Calculated properties

[DFT-PBE] AlInN2 in P-4m2, tetragonal, on the lattice of ScInN2: computed electronic band gap = 0.40 eV; vs experimental value: Al0.5In0.5N (alloy, wurtzite, P63mc): optical gap = 2.56 eV (film, sputtered on sapphire, degenerate n-type 10^20-10^21 cm-3, Burstein-Moss shifted)
[DFT-PBEsol] Ag12Sn3Sb in Pmm2, orthorhombic: longest Sb bond length in the first coordination shell = 3.015 angstrom
[r²SCAN+D4] lithium nitride hydride in I41/a, tetragonal: atomic volume = 9.5 Å³ per atom; vs experimental value: volume = 9.79 Å³/atom (293 K, diffraction)
[DFT-PBEsol] Ga3SbN4 in P-43m, cubic: density of states within about 0.2 eV of the Fermi energy = 0.276 states/eV per atom
[DFT-PBE] TiMoN in I-4m2, tetragonal, -1.6% biaxial strain in the (001) plane: atomic volume = 11.9 Å³ per atom
[PBE+D3] Sb4O3S3 in C2: computed minimum direct energy gap = 1.737 eV
[DFT-PBEsol] YRu3Si2 in P6/mmm, hexagonal, -2% biaxial strain in the (0001) plane (remark: doubtful: the k-mesh, or the interpolation on it, may be too coarse): density of states within about 0.2 eV of the Fermi energy = 0.936 states/eV per atom
[MACE-MPA-0 (machine-learned potential)] Pd3NiSi8 in Pmmm, orthorhombic: arithmetic mean of the Voigt and Reuss shear moduli = 19.14 GPa, E_Hill = 54.84 GPa, Poisson's ratio (Voigt–Reuss–Hill average) = 0.433, aggregate compressional wave velocity V_P = 5.520 km s⁻¹, polycrystalline transverse sound velocity = 1.897 km s⁻¹, elastic-constant Debye temperature T_D = 256.6 K
[rSCAN] Cs2FBr in P4/mbm, tetragonal: atomic volume = 35.6 Å³ per atom
[DFT-PBE] Na2TaNbO6 in R3, rhombohedral, +3% biaxial strain in the (0001) plane: strain energy per atom = 14.79 meV atom⁻¹, average in-plane stress (tensile positive) = 6.045 GPa
[SCAN] Si3Ge5 in P-43m, cubic: atomic volume = 21.6 Å³ per atom
[PET-OMAD-S (machine-learned potential)] ZrSiC2 in P63mc, hexagonal, +0.75% biaxial strain in the (0001) plane: atomic volume = 13.4 Å³ per atom